Calculated properties

Calculations on HgPbSeTe (space group R3m, #160) with PET-OMat-S (machine-learned potential) yield a formation energy of -0.23 eV/atom.

With PET-OMat-S (machine-learned potential), we obtain for HgZnTe2 (space group P-4m2) a formation energy of -0.31 eV/atom.

With PET-OMAD-S (machine-learned potential), we obtain for wurtzite HgS (space group P63mc, #186) (remark: doubtful: it includes the strain energy of another functional's geometry) a formation energy of -0.18 eV/atom. Experiment gives HgS (cinnabar, P3121) a formation enthalpy of -13.9 kcal/mol (298 K).

With GGA-PBEsol, we obtain for AgNi (space group Cmmm, #65) a formation energy of 0.32 eV/atom.

Calculations on SnGeTe2 (space group Imma, #74) with DFT-LDA yield a formation energy of -0.17 eV/atom.

With PBE+U, we obtain for FeKSi2O6 (space group C2/c, #15) a formation energy of -2.70 eV/atom.

Calculations on In2AuLiSe4 (space group I-4, #82) with r²SCAN (remark: doubtful: it includes the strain energy of another functional's geometry) yield a formation energy of -0.71 eV/atom.

With vdW-DF, we obtain for Sn3HfSe8 (space group P2/m, #10) (remark: doubtful: it includes the strain energy of another functional's geometry) a formation energy of -0.51 eV/atom.

With WC, we obtain for Co9WTa2 (space group R3m, #160) (remark: doubtful: it includes the strain energy of another functional's geometry) a formation energy of -0.23 eV/atom.

With r²SCAN, we obtain for SnSiO4 (space group P-6m2, #187) (remark: doubtful: it includes the strain energy of another functional's geometry) a formation energy of -2.18 eV/atom.

Calculations on cubic ZrSrO3 (space group Pm-3m, #221) with SevenNet-l3i5 (machine-learned potential) yield a formation energy of -3.19 eV/atom. When ZrSrO3 (orthorhombic perovskite, Pnma) is measured, the formation enthalpy is -1768 kJ/mol (powder, 298.15 K, emf third-law analysis combined with binary oxide data).

With GGA-PBEsol, we obtain for GaZn2CuS4 (space group I-42m, #121) a formation energy of -0.72 eV/atom.

With r²SCAN, we obtain for Pd3Te (space group Fm-3m) (remark: doubtful: it includes the strain energy of another functional's geometry) a formation energy of -0.19 eV/atom.

Calculations on ZnIn2SnO6 (space group P-6m2) with r²SCAN (remark: doubtful: it includes the strain energy of another functional's geometry) yield a formation energy of -1.63 eV/atom.

Calculations on TaTi (space group Cmmm, #65) with GGA-PBEsol yield a formation energy of 0.06 eV/atom.

Calculations on Zn5Mg3O8 (space group Pm, #6) with GGA-PBEsol yield a formation energy of -2.07 eV/atom.

With SevenNet-0 (machine-learned potential), we obtain for HfMoC2 (space group P-3m1, #164) a formation energy of -0.32 eV/atom.

Calculations on PtGe2 (space group P6/mmm, #191) with GGA-PBEsol yield a formation energy of 0.20 eV/atom.

Calculations on TiZrGe2 (space group Pmmn, #59) with rSCAN (remark: doubtful: it includes the strain energy of another functional's geometry) yield a formation energy of -0.57 eV/atom.

With GGA-PBEsol, we obtain for Ba3GeSe4 (space group Pm-3m, #221) a formation energy of -1.45 eV/atom.

Calculations on PdCoSi2 (space group P21, #4) with GGA-PBEsol yield a formation energy of -0.52 eV/atom.

Calculations on Pd4Ni2Si3 (space group Amm2) with PET-OMat-S (machine-learned potential) yield a formation energy of -0.64 eV/atom.

With PBE+U, we obtain for SnFeLa3O8 (space group Cmcm, #63) a formation energy of -3.01 eV/atom.

With MACE-MPA-0 (machine-learned potential), we obtain for fluorite-type SiO2 (space group Fm-3m) a formation energy of -1.82 eV/atom. When SiO2 (alpha, P3121) is measured, the formation enthalpy is -910.94 kJ/mol, or -3.1471 eV/atom (298 K).

With MS2, we obtain for TaAlBa2O6 (space group P4/mmm, #123) (remark: doubtful: it includes the strain energy of another functional's geometry) a formation energy of -3.15 eV/atom.

With GGA-PBEsol, we obtain for Hg4S3Se (space group Pm, #6) a formation energy of -0.17 eV/atom.

Calculations on HfZrCN (space group P3m1) with GGA-PBEsol yield a formation energy of -1.34 eV/atom.

With GGA-PBE, we obtain for Co3Sm2Ge5 (space group C2/c, #15) a formation energy of -0.59 eV/atom.

With PBE+U, we obtain for MnCd6O8 (space group Fm-3m, #225) a formation energy of -1.47 eV/atom.

Calculations on Tl5Cl4I (space group P4/mmm, #123) with PET-OMAD-S (machine-learned potential) yield a formation energy of -0.84 eV/atom.

With RPBE, we obtain for NbTaC (space group P-3m1, #164) (remark: doubtful: it includes the strain energy of another functional's geometry) a formation energy of -0.60 eV/atom.

Calculations on cubic ZrO2 with r²SCAN yield a formation energy of -3.75 eV/atom. In experiments on ZrO2 (baddeleyite, P21/c), the formation enthalpy is -1097.5 kJ/mol (298.15 K).